optB88-vdW predicts that monoclinic ordered MoSSe₀.₂₅Te₀.₇₅ (Pm) has a theoretical smallest direct gap of 1.083 eV.

In the lab, Rb2SiF6 (Fm-3m) shows a = 8.446 Å (293 K, powder X-ray diffraction) and a density of 3.332 g/cm³. PBEsol predicts that cubic rubidium hexafluorosilicate (Fm3̄m) has a cell length a of 8.405 Å, a mass per unit volume of 3.501 g cm⁻³, a mean NN distance of 1.991 Å, a shortest Rb nearest-neighbour distance of 2.998 Å and a longest Rb bond length in the first coordination shell of 2.998 Å.

When InAg3 (Pm-3m) at ambient pressure is measured, the volume is 17.79 Å³/atom (diffraction). CHGNet 0.3.0 (machine-learned potential) predicts that L12 InAg₃ (under 20 GPa pressure) has a mean atomic volume of 16.5 A^3/atom.

When Mo3Ge (Pm-3n) is measured, the band gap is 0 eV (A15, a metal, no gap). PBEsol predicts that A15 Mo₃Ge (Pm3̄n) has a theoretical bandgap of 0.00 eV.

r2SCAN gives W4Mo3 (I4mm) (remark: doubtful: it includes the strain energy of another functional's geometry) a formation energy from the elements of 0.39 eV/atom.

Experiment gives unstrained SiC (27-layer polytype, R3m) a volume of 10.34 Å³/atom (diffraction). PBEsol gives 27R-silicon carbide (R3m) (+3% isotropic strain within the (0001) plane) a mean atomic volume of 10.9 A^3/atom.

r2SCAN predicts that TaSi5C6 (P3m1) (-2.4% biaxial strain in the (11-20) plane) has a cell length a of 3.072 Å, a c of 15.26 Å, a mass per unit volume of 5.148 g cm⁻³, a mean NN distance of 1.875 Å, a shortest Si nearest-neighbour distance of 1.848 Å and a longest Si bond length in the first coordination shell of 1.892 Å.

PET-OMAD-S (machine-learned potential) predicts that trigonal ordered In₀.₅Al₀.₅P₀.₅As₀.₅ (P3m1) (-2.4% (0001) biaxial strain, out-of-plane dimension fixed) has an energy relative to the unstrained structure of 14.54 meV/atom and an average in-plane normal stress (+ tensile, − compressive) of -4.212 GPa.

When Sn2S3 (Pnma) is measured, a = 8.878, b = 3.751, c = 14.02 Å (diffraction, on the paper's own axes) and the density is 4.87 g/cm³ (ottemannite, synthetic). rev-vdW-DF2 gives ottemannite Sn2S3 (Pnma) a cell length a of 8.864 Å, a lattice parameter b of 3.813 Å, a c of 13.98 Å, a mass per unit volume of 4.688 g cm⁻³, a mean NN distance of 2.584 Å and a shortest S nearest-neighbour distance of 2.524 Å.

r2SCAN gives hexagonal manganese sulfide (P6₃/mmc) a theoretical smallest direct gap of 1.205 eV.

PET-OMat-S (machine-learned potential) gives rhombohedral Ru₈HfSc₃ (R3m) a bulk modulus B of 200 GPa.

When In0.5Ga0.5P (alloy, F-43m) is measured, the electron mass is 0.092 m_e (film, optically detected cyclotron resonance). r2SCAN+D4 predicts that monoclinic ordered In₀.₅Ga₀.₅P (Cm) (-0.75% uniaxial deformation along [100]) has an average electron effective mass of 0.11 m_e.

SevenNet-l3i5 (machine-learned potential) gives cubic TiRbCsCl₆ (F4̄3m) (remark: without LO-TO splitting) a maximum zone-center phonon frequency (no LO-TO splitting) of 313 cm-1.

Experiment gives unstrained FeB4 (Pnnm) a volume of 7.28 Å³/atom (diffraction). LDA gives oP10-iron tetraboride (-2.4% isotropic strain within the (100) plane) a mean atomic volume of 6.7 A^3/atom.

PBEsol gives W3MoO12 (Pmm2) a wavenumber of the lowest-lying optical phonon at the Brillouin zone centre (negative if imaginary) of -222.4 cm-1.

PBEsol predicts that monoclinic ordered In₀.₅Ga₀.₂₅Al₀.₂₅N (Pc) has a cell length a of 5.718 Å, a lattice parameter b of 6.685 Å, a c of 5.717 Å, a mass per unit volume of 6.126 g cm⁻³, a mean NN distance of 1.974 Å and an angle between the a and c axes of the conventional cell of 108.5 degrees.

MACE-MPA-0 (machine-learned potential) gives antiperovskite Co₃MgC (Pm3̄m) a bulk modulus B of 167 GPa.

PBEsol predicts that monoclinic Hf₂N₂O (C2/c) has a total energy with respect to the P2/c-ordered phase of -28.00 meV/atom.

PBE predicts that orthorhombic Sb₂TiFeO₆ (Pmm2) (remark: not the ground state) has a mean atomic volume of 13.8 A^3/atom.

PBEsol predicts that TaNbN2 (P-6) (+3% uniaxial strain along [0001]) has a mean atomic volume of 11.4 A^3/atom.

PBEsol gives cubic HfNF (F4̄3m) a bulk modulus B of 226 GPa.

AM05 predicts that orthorhombic PtCo₂Fe (Pmm2) (+2.4% uniaxial deformation along [010]) has a near-Fermi-level density of states (DOS, window half-width ≈ 0.2 eV) of 0.944 states/eV per atom, a DOS spin polarization near EF of -58.04 % and a largest local spin magnetic moment μ_spin of 2.752 μ_B.

LDA predicts that rhombohedral TiMg₂SiO₆ (R3) has a bulk modulus B of 193 GPa.

PET-OMat-S (machine-learned potential) predicts that GePbCSn (Pmm2) has a mean atomic volume of 24.5 A^3/atom.

Experiment gives unstrained MgSe (halite type, Fm-3m) a refractive index of 2.48 (at 589 nm). Experiment gives unstrained MgSe (rock-salt, Fm-3m) an electronic permittivity of 5.95. PBEsol predicts that B1 magnesium selenide (-1.2% isotropic strain within the (111) plane) has a direction-averaged optical dielectric constant of 6.622, a direction-averaged n(0) of 2.573 and a Δn (ne − no) of 0.005.

As measured, AlN (P63mc) has a band gap of 6.2 eV (adamantine, 300 K). HSEsol gives wurtzite aluminum nitride (P6₃mc) a theoretical smallest direct gap of 5.333 eV.

PBE gives tetragonal ordered Hf₀.₂₅Zr₀.₅Ti₀.₂₅O₂ (I4̄) a formation energy from the elements of -3.35 eV/atom.

PBEsol gives tetragonal SnZr₂HfO₈ (I4̄2m) a formation energy from the elements of -3.10 eV/atom.

PBE+U gives TaGdCa₂O₆ double perovskite a largest local spin magnetic moment μ_spin of 6.840 μ_B.

In the lab, unstrained GaN (F-43m) shows a highest zone-centre phonon of 552 cm⁻¹. PBE gives cubic gallium nitride (+0.75% uniaxial deformation along [111]) (remark: without LO-TO splitting) a maximum zone-center phonon frequency (no LO-TO splitting) of 512 cm-1.

PBE gives a free-standing 2D crystal of vanadium pentoxide an electron affinity (EA) of 6.68 eV.

MACE-MPA-0 (machine-learned potential) gives monoclinic Pt₇TaSi₈ (Pm) a Voigt–Reuss–Hill shear modulus of 66.17 GPa, an E_Hill of 177.8 GPa, a Poisson's ratio (Hill) of 0.344, a polycrystalline longitudinal elastic wave velocity vl of 4.823 km/s, a polycrystalline transverse sound velocity of 2.353 km/s and a Debye temperature from elastic constants of 316.4 K.